| formula | space group | functional | volume [Å^3/atom] | experiment |
|---|---|---|---|---|
| K₂Ag₂TiTe₄ | P4₂/mcm, tetragonal | r2SCAN | 33.3 | - |
| BaSrZrSnO₆ | I-4, tetragonal | r2SCAN | 14.1 | - |
| Hf₃Nb₅N₈ | Amm2, orthorhombic | r2SCAN | 11.1 | - |
| ordered Mg₀.₇₅Zn₀.₂₅Te₀.₂₅Se₀.₇₅ | Imma, orthorhombic | PBEsol | 21.3 | - |
| WGeSi | Cmcm | PBE | 14.6 | - |
| GaScO₃ | Cm, monoclinic | PBEsol | 11.1 | - |
| alpha-quartz GeO₂ | - | PBE | 14.4 | volume = 13.53 Å³/atom (diffraction) |
| ordered BaZr₀.₅Ti₀.₅O₃ | Fm-3m, cubic | PBEsol | 13.5 | - |
| SrPtZnGa | R3m, rhombohedral | PBEsol | 22.1 | - |
| In₂Ga₄Se₃S₃ | Cm, monoclinic | LDA | 23.7 | - |
| Hf2Si2PI | P4mm | PBEsol | 18.7 | - |
| W₂Co₂CSe | Pmn2₁, orthorhombic | PBEsol | 11.8 | - |
| MoGeSi | I4mm | MACE-MPA-0 (machine-learned potential) | 14.5 | - |
| Li4Mg2SiGeO8 | Pm | rigid-ion Morse (force field) | 10.7 | - |
| vacancy-ordered double perovskite K₂TiCl₆ | - | LDA | 23.4 | volume = 26.08 Å³/atom (diffraction) |
| ordered Ge₀.₇₅Si₀.₂₅ | R3m, rhombohedral | PET-MAD-S 1.6 (machine-learned potential) | 22.1 | - |